First-principles data

[LDA+U] ordered Mg0.2Zn0.8Se (No. 119), biaxially strained by -4.5% in the (001) plane, cell otherwise fixed: computed smallest direct gap = 1.957 eV
[HSE06] Hf3Sn (No. 223): density of states within about 0.4 eV of the Fermi level = 0.911 states/eV per atom
[optB88-vdW] RbYTe2 (R3m): mean electron effective mass = 0.57 electron masses
[LDA] AgAl7 (No. 2): computed band gap = 0.00 eV
[r²SCAN] GaAlNAs (No. 160), in the unit cell of GaAlNP: computed band gap = 0.00 eV
[HSE06] ordered LiMg0.5Zn0.5As (No. 115): elastic constant C13 = 28.29 GPa, elastic constant C33 = 106.8 GPa, elastic constant C44 = 43.94 GPa, Poisson's ratio (Hill average) = 0.193, longitudinal speed of sound in a polycrystal = 5.391 km/s, transverse speed of sound in a polycrystal = 3.326 km/s
[r²SCAN] ZnCo3Ge2 (P6/mmm): density = 7.844 g/cm³, mean distance to the nearest neighbour = 2.408 Å, lattice constant a = 4.977 Å, lattice constant c = 3.823 Å, mean distance from the Zn site to its 6 nearest neighbours = 2.489 Å
[r²SCAN] TaNb2VC4 (P3m1): volume = 12.3 Å³ per atom
[PET-MAD-S 1.6 (machine-learned potential)] LuO2 (Immm): volume = 12.5 Å³ per atom
[HSE06] RbK2ScBr6 (No. 146) (remark: doubtful): hole mass (harmonic mean over directions) = 7.960 m_e
[LDA] Cu3Zn5 (No. 65): density of states within about 0.2 eV of the Fermi level = 0.239 states/eV per atom
[r2SCAN+D3(BJ)] Sc3Y2GaN6 (P3m1): computed smallest direct gap = 1.622 eV
[GGA-PBEsol] MgHfIrTl (No. 216): lowest optical phonon at the zone centre (negative if imaginary) = 118.1 cm⁻¹, birefringence (extraordinary less ordinary index) = 0.000
[GGA-PBEsol] Lu2PdAg (P4/mmm), +0.5% uniaxial strain along [110]: lowest optical phonon at the zone centre (negative if imaginary) = 68.93 cm⁻¹
[r²SCAN] VTaCN (P-6m2): resistivity at 300 K = 22.8 μΩ cm
[GGA-PBEsol] Fe2CoMn2Ni (No. 99) (remark: doubtful): net magnetic moment = 0.32 μB per atom
[AM05] TiNbMoRu (No. 216): density of states within about 0.2 eV of the Fermi level = 0.755 states/eV per atom, mean Fermi velocity = 4.145 10⁵ m/s
[GGA-PBEsol] Zn2PbO4 (No. 65): volume = 12.5 Å³ per atom
[GGA-PBEsol] palladium monogermanide (PdGe) (No. 198): volume = 15.4 Å³ per atom [experimental value: PdGe (Pnma): volume 15.75 Å³/atom (diffraction)]
[LDA (VWN)] Ta5Au (No. 65): density of states within about 0.2 eV of the Fermi level = 0.898 states/eV per atom
[r2SCAN+rVV10] In2GeCl2Br2 (No. 71): transverse speed of sound in a polycrystal = 1.442 km/s, elastic Debye temperature = 156.9 K
[r²SCAN] MgNi2Ga (P4/mmm): lattice constant a = 2.928 Å, lattice constant c = 5.986 Å, density = 6.839 g/cm³, mean distance to the nearest neighbour = 2.509 Å
[r²SCAN] GaGe2Sb (No. 122), P = 4.5 GPa: computed band gap = 0.34 eV
[r2SCAN+SOC] BaScAl (No. 139): formation energy = -0.20 eV per atom
[LDA] beta-rubidium silanide: bulk modulus = 17 GPa
[r²SCAN] InNbO4 (Pnc2), -2.4% biaxial strain in the (001) plane: lowest optical phonon at the zone centre (negative if imaginary) = 129.7 cm⁻¹, mean electronic relative permittivity = 4.754, long-wavelength refractive index (mean over directions) = 2.180
[DSH] SrCaO2 (P4/mmm), at 6 GPa: computed band gap = 6.43 eV
[GGA-PBEsol] Ca6SSe3Te2 (C2/m) (remark: without LO-TO splitting): highest zone-center phonon frequency = 252 cm⁻¹
[HSE06] ordered Hg0.8Mg0.2S (No. 166): formation energy = -0.31 eV per atom
[GGA-PBEsol] ordered In0.4Ga0.6P0.4As0.6 (No. 44), (001) in-plane biaxial strain of -2%: energy relative to the unstrained cell = 6.333 meV/atom, mean in-plane stress, positive in tension = -2.196 GPa
[GGA-PBEsol] Sr3N2 (C2/m): volume = 20.7 Å³ per atom
[MACE-MPA-0 (machine-learned potential)] CaAl2O4 (P6322): lowest optical phonon at the zone centre (negative if imaginary) = -164.7 cm⁻¹